Calculated properties

At the HISS level, Mg1 Ni1 in P4/mmm, no. 123 shows a V/N of 13.6 Å³ per atom.

According to LDA, Hg2SnGeAs4 in I-42m has a formation energy of 0.05 eV/atom.

At the HSE06 level, Nb1 Ni2 in Cmcm, no. 63 (biaxial ε_∥ = +1.6%, (001) plane) (remark: doubtful) shows a strain energy per atom of 8.444 meV per atom and a half-trace of the in-plane stress tensor (compression negative) of 6.155 GPa.

According to r2SCAN+SOC, Ba1 Cu1 O2 Se1 Sr1 in I4/mmm, no. 139 (biaxial ε_∥ = +1.5%, (001) plane) has a V/N of 19.5 Å³ per atom.

According to HSEsol, 2H-CuAlO₂ ((101̄0) plane strained biaxially by +1.6%, remaining dimensions unchanged) (remark: without LO-TO splitting) has an ω_max(Γ) of 857 1/cm. Measurements on unstrained CuAlO2 (delafossite, R-3m) find a highest zone-centre phonon of 767 cm⁻¹ (powder, Raman spectroscopy).

At the PBEsol level, B2 C1 Ir2 La1 in I4/mmm, no. 139 shows a V/N of 12.9 Å³ per atom.

According to r²SCAN, InGa3AlSb5 in R3m (+2% biaxial strain in the (0001) plane, other dimensions held) has an average nearest-neighbor distance of 2.697 Å, a shortest Al–X distance (X in the first shell) of 2.694 Å and a d_max from Al to its first coordination shell of 2.728 Å.

According to r²SCAN, CsK2Rb2F5 in C2/m (-3% uniaxial strain along [001]) has a strain energy per atom of 1.562 meV per atom and a uniaxial tensile stress (negative in compression) of -0.732 GPa.

According to PET-OMAD-S (machine-learned potential), Au1 Ba1 in P6₃/mmc, no. 194 has a single-crystal elastic constant C44 of 15.30 GPa, a ν_VRH of 0.328, a polycrystalline longitudinal sound velocity of 2.677 km/s, a S-wave velocity of the polycrystalline material of 1.353 km/s and a Debye temperature from elastic constants of 140.4 K.

At the r2SCAN+D3(BJ) level, Au2 F8 Mg1 in C2/m, no. 12 ((001) plane strained biaxially by -4.5%, remaining dimensions unchanged) shows a calculated E_g of 2.23 eV.

According to RPA@r2SCAN, Ge1 Ta1 in Fm3̄m, no. 225 has a formation energy of 0.07 eV/atom.

At the PBEsol level, In2BiSbS6 in Pmn21 (+1.5% biaxial strain in the (100) plane) shows a V/N of 24.0 Å³ per atom.

At the HSE06 level, Cu1 Ni1 Sb2 Sr2 in P6̄m2, no. 187 (biaxial ε_∥ = +1.2%, (0001) plane) shows a D(E) averaged from about 0.2 eV below to about 0.2 eV above E_F of 0.252 states/eV per atom, a strain energy per atom of 3.505 meV per atom and a half-trace of the in-plane stress tensor (compression negative) of 1.760 GPa.

According to BEEF-vdW, Nb1 Ru5 Si4 in P4/mmm, no. 123 has a V/N of 13.3 Å³ per atom.

According to HSE06, Pb1 Se2 Te2 Zn3 in R3m, no. 160 (lattice fixed to that of HgZn₃Se₂Te₂) has a calculated direct band gap of 1.456 eV.

According to N12, La1 Ti2 Zn1 in P4mm, no. 99 has a formation energy of 0.05 eV/atom.